Zn2MoO7Te (space group P2_1) by revTPSS => ΔEf -1.49 eV per atom
rutile CoF2 by optB88-vdW (remark: in its own antiferromagnetic order) => net spin moment 0.00 μ_B/atom
Zn2CaP2 (space group P-3m1) by r2SCAN-L => calculated lowest direct bandgap 1.28 eV
TbRbSe2 (space group R-3m) by AM05 => V/N 30.3 Å3/atom; vs measured: volume = 30.37 Å³/atom (153 K, diffraction)